{"formula": "Ti₉InGa₂", "sg": "P4/mmm, #123", "xc": "r²SCAN", "volume [Å³ per atom]": 17}
{"formula": "Mg₁₄FeZn", "sg": "P6̄m2, #187", "xc": "r²SCAN", "volume [Å³ per atom]": 21}
{"formula": "Sr₄YIn₅", "sg": "P4/mmm, #123", "xc": "r²SCAN", "volume [Å³ per atom]": 32}
{"formula": "Na₃SrEu₂Sb₂As", "sg": "Amm2, #38", "xc": "r2SCAN+rVV10", "volume [Å³ per atom]": 29}
{"formula": "chromium heminitride (Cr₂N)", "sg": "Pbcn, #60", "xc": "r²SCAN", "volume [Å³ per atom]": 10, "experiment": "Cr2N (P-31m): volume = 9.97 Å³/atom (diffraction)"}
{"formula": "Nb₁₂AuAl₃", "sg": "Pmmm, #47", "xc": "r²SCAN", "volume [Å³ per atom]": 18}
{"formula": "CaSn₂S₅", "sg": "P1̄, #2", "xc": "r2SCAN+rVV10", "volume [Å³ per atom]": 24}
{"formula": "CaIrPtSi2", "sg": "P4/nmm", "xc": "r²SCAN", "volume [Å³ per atom]": 17}
{"formula": "Ca3Pd4Al2", "sg": "C2/m", "xc": "r²SCAN", "volume [Å³ per atom]": 21}
{"formula": "YNi7O12", "sg": "Im-3", "xc": "r2SCAN+U", "volume [Å³ per atom]": 9}
{"formula": "allochalcoselite (PbCu₆O₂(SeO₃)₂Cl₅)", "xc": "r2SCAN+rVV10", "volume [Å³ per atom]": 17, "experiment": "volume = 17.23 Å³/atom (293 K, diffraction)"}
{"formula": "C₁₃H₁₄O₄", "sg": "P1̄, #2", "xc": "r2SCAN+rVV10", "volume [Å³ per atom]": 9}